{"compound": "titanium(IV) sulfite", "space_group": "P2_1/c", "method": "DFT-HSE06", "calculated bandgap energy [eV]": 3.23}
{"compound": "β-LiZnPO4·H2O", "method": "DFT-HSE06", "calculated bandgap energy [eV]": 6.42}
{"compound": "C12H18MoS6", "space_group": "P-1", "method": "DFT-HSE06", "calculated bandgap energy [eV]": 1.71}
{"compound": "Tl2ReBr6", "space_group": "Fm-3m", "method": "DFT-HSE06", "calculated bandgap energy [eV]": 2.43}
{"compound": "La2Pd2Te", "space_group": "P4/mbm", "method": "r2SCAN+rVV10", "calculated bandgap energy [eV]": 0.00}
{"compound": "Mg3Hf2Zr2", "space_group": "Cmmm", "method": "DFT-r2SCAN", "calculated bandgap energy [eV]": 0.00}
{"compound": "Hg3VTe2F6", "space_group": "C2/m", "method": "DFT-HSE06", "calculated bandgap energy [eV]": 3.07}
{"compound": "TaTcS4", "space_group": "Pm", "method": "DFT-HSE06", "calculated bandgap energy [eV]": 0.96}
{"compound": "Ra3MnPaS6", "space_group": "R-3c", "method": "r2SCAN+rVV10", "calculated bandgap energy [eV]": 0.60}
{"compound": "Ca2AgIn7", "space_group": "P-4m2", "method": "DFT-r2SCAN", "calculated bandgap energy [eV]": 0.00}
{"compound": "TlMgScTe3", "space_group": "P21/m", "method": "r2SCAN+rVV10", "calculated bandgap energy [eV]": 1.10}
{"compound": "ZrTiO4", "space_group": "P21212", "method": "DFT-HSE06", "calculated bandgap energy [eV]": 4.35, "experiment": "ZrTiO4 (alloy, Pbcn): band gap 3.65 eV (diffuse reflectance at room temperature)"}
{"compound": "C4H6O2N2", "space_group": "P21/c", "method": "r2SCAN+rVV10", "calculated bandgap energy [eV]": 4.65}
{"compound": "Ag2Ga2TeS3", "space_group": "C2", "method": "GW (G₀W₀@r2SCAN)", "calculated bandgap energy [eV]": 2.00}
{"compound": "Rb3Na2OsO6", "space_group": "C2/m", "method": "DFT-HSE06", "calculated bandgap energy [eV]": 1.25}
{"compound": "Ag3ReBr6Cl2", "space_group": "C2/m", "method": "DFT-HSE06", "calculated bandgap energy [eV]": 0.00}
{"compound": "ZnIn2Te2Se2", "space_group": "C2", "method": "DFT-HSE06", "calculated bandgap energy [eV]": 1.49}
{"compound": "Sr3LaMnCrO8", "space_group": "Amm2", "method": "DFT-HSE06", "calculated bandgap energy [eV]": 2.70}
{"compound": "Ho2Fe2Si2C", "space_group": "C2/m", "method": "DFT-r2SCAN", "remark": "4f levels left out", "calculated bandgap energy [eV]": 0.00}
{"compound": "ordered Ti2In2.5Al0.5", "space_group": "P4/m", "method": "DFT-r2SCAN", "calculated bandgap energy [eV]": 0.00}
{"compound": "HfZr2Co4As4", "space_group": "Pm", "method": "DFT-HSE06", "calculated bandgap energy [eV]": 0.00}
{"compound": "LaAuO3", "space_group": "Pbcm", "method": "DFT-HSE06", "calculated bandgap energy [eV]": 3.51}
{"compound": "MgHf5Zn6", "space_group": "Immm", "method": "DFT-r2SCAN", "calculated bandgap energy [eV]": 0.00}
{"compound": "CuScOS", "space_group": "R-3m", "method": "DFT-HSE06", "calculated bandgap energy [eV]": 2.30}